Simulation summary

Formula & Space group & Case & Method & Remark & Electron affinity (EA) [eV] & experimental value \\
\hline
rh-In$_2$O$_3$ & - & (10-11) facet, 6.9 Å film & GGA-PBE & - & 6.22 & In2O3 (Ia-3): electron affinity = 4.5 eV \\
CdCl$_2$ & No. 166 & 2D form, 1 layer & PBEsol+D3(BJ) & - & 3.48 & - \\
cubic BAs & F-43m & (110) surface, 6.8 Å film & GGA-PBE & - & 4.80 & - \\
ordered ZnS$_{0.25}$Se$_{0.5}$Te$_{0.25}$ & No. 156 & (11-20) facet, 10.2 Å film & GGA-PBE & - & 3.79 & - \\
beta-Ge3N4 & P63/m & (0001) surface, 4.6 Å film & GGA-PBEsol & - & 5.67 & - \\
ullmannite-type PdSbTe & - & (001) facet, 6.6 Å film & GGA-PBE & - & 4.62 & - \\
Ge$_2$SiC & No. 156 & (11-20) facet, 7.0 Å film & r²SCAN & - & 4.34 & - \\
orthorhombic GeS & No. 62 & 2D form, 3 layers & GGA-PBEsol & - & 3.62 & GeS (Pnma): electron affinity = 4.11 eV (photoemission ionisation energy minus band gap) \\
rock-salt YN & - & (001) facet, 7.4 Å film & GGA-PBE & - & 2.82 & - \\
ordered Hf$_{0.5}$Zr$_{0.5}$O$_2$ & No. 7 & (010) facet, 5.0 Å film & HSE06@PBE & - & 3.13 & - \\
ordered SiSe$_{1.5}$S$_{0.5}$ & - & 2D form & GGA-PBEsol & - & 3.28 & - \\
CoSbS & No. 198 & (001) facet, 8.8 Å film & LAK & - & 4.44 & - \\
ordered In$_{0.5}$Ga$_{0.5}$As$_{0.5}$Sb$_{0.5}$ & No. 160 & (11-20) facet, 8.8 Å film & LDA & - & 4.11 & - \\
α-quartz SiO2 & P3221 & (0001) surface, 9.1 Å film & LDA & - & 4.60 & SiO2 (phase not stated): electron affinity = 0.9 eV \\
AlGa5As6 & Cm & (010) surface, 12.2 Å film & r²SCAN & - & 4.02 & - \\
SnPtS$_2$Se$_2$ & No. 12 & 2D form, 2 layers & GGA-PBE & - & 4.84 & - \\
LiAlS$_2$ & No. 156 & (11-20) facet, 7.5 Å film & GGA-PBEsol & - & 3.50 & - \\
PbF$_2$ & No. 19 & (001) facet, 4.0 Å film & PW91 & - & 1.62 & - \\
HfSnS$_4$ & No. 74 & (110) facet, 5.2 Å film & GGA-PBE & - & 4.86 & - \\
SnBeS2 & Cm & sheet, 4 layers & HSE06@PBE & doubtful & 4.50 & - \\
ordered Mg$_{0.25}$Cd$_{0.75}$O & No. 38 & (010) facet, 8.6 Å film & LDA & - & 4.96 & - \\
Na$_3$I$_2$Br & No. 187 & (11-20) facet, 8.6 Å film & GGA-PBEsol & - & 2.59 & - \\
Hf$_4$Zr$_2$Se$_{11}$S & - & 2D form & HSE03 & - & 4.97 & - \\
MgSiN$_2$ & No. 156 & (11-20) facet, 10.8 Å film & r²SCAN & - & 2.63 & - \\
wurtzite ZnS & - & (10-10) facet, 6.6 Å film & HSE06@PBE & - & 3.25 & ZnS (cubic, F-43m): electron affinity = 3.9 eV (298 K) \\
MgSbSe$_3$ & No. 148 & 2D form, 1 layer & PBE+D3 & - & 4.90 & - \\
Ga$_2$AlAsSb$_2$ & No. 44 & (100) facet, 4.3 Å film & WC & - & 3.96 & - \\
3R-MoS2 & R3m & sheet, 4 layers & LDA & doubtful & 4.55 & MoS2 (P63/mmc): electron affinity = 4 eV \\
w-BN & No. 186 & (10-10) facet, 11.1 Å film & HSE & - & 2.06 & BN (cubic, F-43m): electron affinity = -0.3 eV \\
ordered InP$_{0.5}$Sb$_{0.5}$ & No. 160 & (11-20) facet, 8.8 Å film & GGA-PBEsol & - & 3.95 & - \\
zinc-blende AlP & No. 216 & (110) facet, 15.5 Å film & r²SCAN & - & 4.47 & - \\
wurtzite LiCl & - & (11-20) facet, 11.8 Å film & PBE+D3(BJ) & - & 1.73 & - \\